Task: estimate the rMS-RPBEl result for La2Pd3CuGa4 (P-4m2) (remark: doubtful).
Answer: mean density of states in a window of roughly ±0.2 eV centred on EF 0.613 states/eV per atom

Task: estimate the DFT (r2SCAN) result for RbNiF₆ (R3̄m, No. 166).
Answer: mean density of states in a window of roughly ±0.2 eV centred on EF 0.668 states/eV per atom, spin polarization near the Fermi level -99.59 % and largest on-site spin moment 0.250 Bohr magnetons

Q: What does rev-vdW-DF2 give for VP₂S₆ (R3, No. 146)?
A: The mean density of states in a window of roughly ±0.2 eV centred on EF is 0.539 states/eV per atom, the spin polarization near the Fermi level is 100 % and the largest on-site spin moment is 1.143 Bohr magnetons.

Task: estimate the DFT-PBEsol result for Mg6CuGa (Amm2) (+2.25% shear strain between [100] and [010]) (remark: doubtful: the k-mesh, or the interpolation on it, may be too coarse).
Answer: mean density of states in a window of roughly ±0.2 eV centred on EF 0.293 states/eV per atom

Q: What does DFT (LDA) give for Ba₂Cd₂Sb₂O (I4/mmm, No. 139) (constrained to the Ba₂Sr₂Sb₂O lattice)?
A: The mean density of states in a window of roughly ±0.2 eV centred on EF is 0.311 states/eV per atom.

Q: What does AM05 give for BaZnSi (P6₃/mmc, No. 194)?
A: The mean density of states in a window of roughly ±0.2 eV centred on EF is 0.301 states/eV per atom.

Q: What does hybrid DFT (HSE06) give for Ca₂Ir₄ZnGe₃ (P4̄m2, No. 115)?
A: The mean density of states in a window of roughly ±0.2 eV centred on EF is 0.270 states/eV per atom.

Q: What does DFT-PBEsol give for Ti₆CuTeSe (P6̄, No. 174)?
A: The mean density of states in a window of roughly ±0.2 eV centred on EF is 0.715 states/eV per atom.

Q: What does LDA+SOC give for KHgH3 (Pm-3m)?
A: The mean density of states in a window of roughly ±0.2 eV centred on EF is 0.120 states/eV per atom.

Task: estimate the DFT-PBEsol result for BaLaFe₂O₅ (P4/mmm, No. 123) (moments aligned ferromagnetically).
Answer: mean density of states in a window of roughly ±0.2 eV centred on EF 0.415 states/eV per atom, spin polarization near the Fermi level -37.03 % and largest on-site spin moment 3.076 Bohr magnetons

Q: What does DFT (r2SCAN) give for BaAg₂As₂ (I4/mmm, No. 139)?
A: The mean density of states in a window of roughly ±0.2 eV centred on EF is 0.338 states/eV per atom.

Q: What does DFT-PBEsol give for VWZn (P3m1) (-2% biaxial strain in the (11-20) plane)?
A: The mean density of states in a window of roughly ±0.2 eV centred on EF is 0.689 states/eV per atom, the Fermi-surface average of vF is 3.216 10⁵ m/s, the energy relative to the unstrained structure is 15.29 meV/atom and the mean in-plane stress σ∥ (positive = tensile) is -9.095 GPa.

Task: estimate the rev-vdW-DF2 result for VSnS₂Se₂ (Pm, No. 6) (+3% isotropic strain within the (100) plane).
Answer: mean density of states in a window of roughly ±0.2 eV centred on EF 0.513 states/eV per atom, spin polarization near the Fermi level 25.53 %, largest on-site spin moment 0.684 Bohr magnetons, energy relative to the unstrained structure 13.35 meV/atom and mean in-plane stress σ∥ (positive = tensile) 3.168 GPa

Q: What does OFR2 give for B19 TiAu (Pmma, No. 51) (external pressure of 5 GPa)?
A: The mean density of states in a window of roughly ±0.2 eV centred on EF is 0.660 states/eV per atom, the Fermi-surface average of vF is 3.710 10⁵ m/s, the spin polarization near the Fermi level is 38.58 % and the largest on-site spin moment is 0.766 Bohr magnetons.
Experiment gives TiAu (orthorhombic Pmma) at ambient pressure an ordered moment of 0.15 μB (for Ti, neutron diffraction).

Q: What does DFT (r2SCAN) give for Hf₂GaN (R3m, No. 160) (constrained to the Hf₂AlN lattice)?
A: The mean density of states in a window of roughly ±0.2 eV centred on EF is 0.332 states/eV per atom and the Fermi-surface average of vF is 5.305 10⁵ m/s.

Q: What does MVS give for ordered PtSe₀.₅S₀.₅ (P4/mmm, No. 123)?
A: The mean density of states in a window of roughly ±0.2 eV centred on EF is 0.463 states/eV per atom and the Fermi-surface average of vF is 10.78 10⁵ m/s.